## CsCu₅Se₃ [Pmma]
DFT-HSE06 results
computed Eg: 0.95 eV
expt.: band gap = 1.4 eV (optical absorption)

## InLa₃O₆ [Cmc2₁]
DFT-HSE06 results
computed Eg: 4.28 eV

## Ba₄O₉Pt₃ [P1]
DFT-HSE06 results
computed Eg: 3.38 eV

## Cl₆LiNaW [P3̄1c]
DFT-HSE06 results
computed Eg: 1.45 eV